Calculated properties

* BaCaIn2Al2Te8 (P422), -2% biaxial strain in the (001) plane: r2SCAN theoretical Eg (direct) 1.311 eV
* LaY5Sc2O12 (P1): SG4 (remark: doubtful) orientationally averaged effective hole mass (harmonic average) 2.201 m_0
* Zn2Sn2P3As (C2, No. 5): HSE06 theoretical band-gap energy 1.5 eV
* YRh3Ga2 (P6/mmm, No. 191): r2SCAN Drude plasma energy ħω_p averaged over directions 4.968 eV, unscreened plasma energy in the basal plane 2.907 eV, intraband plasma frequency ωp (E ∥ c) 7.559 eV, ρ × λ (directional average) 12.99 10⁻¹⁶ Ω m², ρλ perpendicular to the c-axis 26.72 10⁻¹⁶ Ω m², out-of-plane (c-axis) ρλ product 6.405 10⁻¹⁶ Ω m²
* BaIn2Te4 (P4/nbm): PBEsol (remark: doubtful) ⟨ε∞⟩ 9.243, directionally averaged lattice thermal conductivity κL at 300 K 1.191 W m-1 K-1, phonon thermal conductivity κph in the plane normal to c at 300 K 0.951 W m-1 K-1, c-axis lattice thermal conductivity at 300 K 1.672 W m-1 K-1, isotopically pure lattice thermal conductivity κ_pure at 300 K, averaged over x, y and z 1.198 W m-1 K-1, static refractive index n(0) averaged over directions 3.040
* BaCaY4O8 (F-43m, No. 216): LDA orientationally averaged effective hole mass (harmonic average) 1.711 m_0
* indium(I) chloride (Cmcm, No. 63): HSE06 theoretical band-gap energy 2.0 eV
* Hg2Mg3ZnS4Se2 (Pm): HSE06 average distance from Zn to its 4 nearest neighbors 2.443 Å, average distance from Mg to its 4 nearest neighbors 2.487 Å
* w-boron nitride (P63mc, No. 186), uniaxial ε_[11-20] = -4.5%, ε⊥ = 0: QSGW theoretical Eg (direct) 10.71 eV [experimental value: BN (hexagonal (layered), P63/mmc): smallest direct gap 6.42 eV (film, 300 K, photocurrent excitation spectroscopy)]
* ThCr2Si2-type SrRh2As2, +1.2% [001] uniaxial strain: r2SCAN a-axis lattice constant 4.024 Å, c-axis lattice parameter 12.36 Å, density ρ 7.353 g/cc, mean distance to the closest neighbouring atom 2.621 Å, shortest As–neighbor distance in the first coordination shell 2.448 Å, largest As–ligand distance in the first coordination shell 2.448 Å [experimental value: unstrained SrRh2As2 (I4/mmm): a = 4.112, c = 11.431 Å (single crystal, single-crystal X-ray diffraction)]
* SrSnNb2O8 (C2/m, No. 12): HSE12s Debye temperature from elastic constants 343.5 K
* CoSn2 (Fm-3m), -0.5% biaxial strain in the (001) plane: optB88-vdW average volume per atom 21 A^3/atom [experimental value: unstrained CoSn2 (I4/mcm): volume 18.42 Å³/atom (diffraction)]